cubic potassium metaniobate (on the lattice of AgNbO3) was studied in PBEsol, where its computed E_g (direct) equals 2.225 eV.
Within r2SCAN, B2 ruthenium monoaluminide (space group Pm-3m) is found to have a volume of 13.3 Å3/atom. As measured, it has a volume of 13.39 Å³/atom (diffraction).
Within PBE, MnFeTe2 (space group P-3m1) is found to have a formation enthalpy of -0.02 eV atom⁻¹.
Within PBEsol, NiCoO2 (space group R-3m) is found to have a formation enthalpy of -0.94 eV atom⁻¹.
KAlV3O8 (space group Cm) was studied in PBE+U, where its volume equals 11.2 Å3/atom.
TaMoN2 (space group P-3m1) was studied in AM05, where its electronic density of states near the Fermi level (within about 0.2 eV) equals 0.382 states/eV per atom.
Within PBE, Pt3PdSi4 (space group Pm) is found to have an a of 5.648 Å, a lattice parameter b of 3.592 Å, a lattice parameter c of 6.031 Å, a mass per unit volume of 10.91 g cm⁻³, an average nearest-neighbor distance of 2.442 Å and an angle β between the conventional lattice vectors a and c of 90.10 degrees.
LaRe3Si2 (space group P6/mmm) (+3% biaxial strain in the (0001) plane, other dimensions held) was studied in PET-OMAD-S (machine-learned potential), where its E_strained − E_unstrained equals 41.96 meV per atom and its mean biaxial stress (tension positive) equals 12.31 GPa.